compound; space group; system; method; remark; result; experimental value
GeSi3; P-4m2; +1.5% biaxial strain in the (001) plane; DFT-r2SCAN; -; volume 21 Å³ per atom; -
GeSi3O8; Pmmm; -; DFT-r2SCAN; -; formation energy -2.6 eV per atom; -
RbKTl2BrCl3; Pm; -; DFT-PBEsol; -; static dielectric constant 12; -
ZrHf2NbN4; P4/mmm; -; SevenNet-0 (machine-learned potential); -; bulk modulus 287 GPa; -
SrMgSbH; P3m1; -; DFT-PBEsol; -; formation energy -0.7 eV per atom; -
MoAu₃; P6₃/mmc; -; PET-OMat-S (machine-learned potential); without LO-TO splitting; highest zone-center phonon 175 cm⁻¹; -
Rb6OTe2; P-3m1; on the lattice of Cs6OTe2; r2SCAN+D3(BJ)-ATM; without LO-TO splitting; highest zone-center phonon 238 cm⁻¹; -
Ba₆ZrSe₈; Fm3̄m; -; DFT-r2SCAN; -; volume 37 Å³ per atom; -
KCa₂TaO₅; Immm; -; CAM-B3LYP; -; volume 14 Å³ per atom; -
half-Heusler TiIrSb; -; -; DFT-HSE06; -; calculated smallest direct gap 2.565 eV; smallest direct gap 2.4 eV (powder, diffuse reflectance)
ZnAl2O4 spinel; Fd-3m; -1.5% uniaxial strain along [111]; DFT-r2SCAN; without LO-TO splitting; highest zone-center phonon 789 cm⁻¹; unstrained ZnAl2O4 (Fd-3m): highest zone-centre phonon 758 cm⁻¹ (single crystal, Raman)
RbTlIn₂Cl₄; P2/m; (010) biaxial strain, ε = +3.6%; DFT-PBEsol; -; "energy relative to the unstrained cell 6.867 meV/atom; mean in-plane stress, positive in tension 0.918 GPa"; -
AgPbCl₃; Pm; -; DFT-r2SCAN; -; calculated band gap 3.0 eV; -
Ti₄C₅; I4/m; -; MACE-MPA-0 (machine-learned potential); without LO-TO splitting; highest zone-center phonon 597 cm⁻¹; -
MoP (molybdenum monophosphide); Cmcm; -; DFT-PBEsol; -; volume 14 Å³ per atom; MoP (P-6m2): volume 14.35 Å³/atom (diffraction)
ScIn₂N₃; P3̄m1; (0001) biaxial strain, ε = -1%; DFT-PBEsol; -; "energy relative to the unstrained cell 3.434 meV/atom; mean in-plane stress, positive in tension -4.375 GPa"; -
Ni2Ga2Ge; P-3m1; -; MS2; -; density of states within about 0.2 eV of the Fermi level 0.268 states/eV per atom; -
HfMnPdRh; F4̄3m; -; DFT-HSE06; -; formation energy -0.8 eV per atom; -
NaMnSb; P4/nmm; -1% axial strain in the [100] direction; DFT-r2SCAN; -; "highest zone-centre vibration of the computed cell 208.1 cm⁻¹; largest spin moment on one atom 4.393 μB; energy relative to the unstrained cell 0.472 meV/atom; uniaxial stress, positive in tension -0.573 GPa"; unstrained NaMnSb (PbFCl type, P4/nmm): ordered moment 4.08 μB (for Mn, extrapolated to 0 K)
In2Ga3P4Sb; R3m; +1.6% biaxial strain in the (0001) plane, other dimensions held; DFT-r2SCAN; without LO-TO splitting; highest zone-center phonon 357 cm⁻¹; -
Pb3CdS4; C2/m; -; DFT-PBEsol; -; volume 24 Å³ per atom; -
Cu3Sn; Pm-3m; -; vdW-DF3-opt1; -; "density of states within about 0.2 eV of the Fermi level 0.289 states/eV per atom; mean Fermi velocity 10.82 10⁵ m/s"; -
Sn₃Si₄Ge₇; R3m; -; MS1; doubtful: it includes the strain energy of another functional's geometry; formation energy 0.1 eV per atom; -
Mg₄NiRh; Cmmm; -; DFT-HSE06; -; "density of states within about 0.2 eV of the Fermi level 0.241 states/eV per atom; shear modulus (Hill average) 44.91 GPa; Young's modulus (Hill average) 108.7 GPa; Poisson's ratio (Hill average) 0.210; longitudinal speed of sound in a polycrystal 5.370 km/s; transverse speed of sound in a polycrystal 3.253 km/s"; -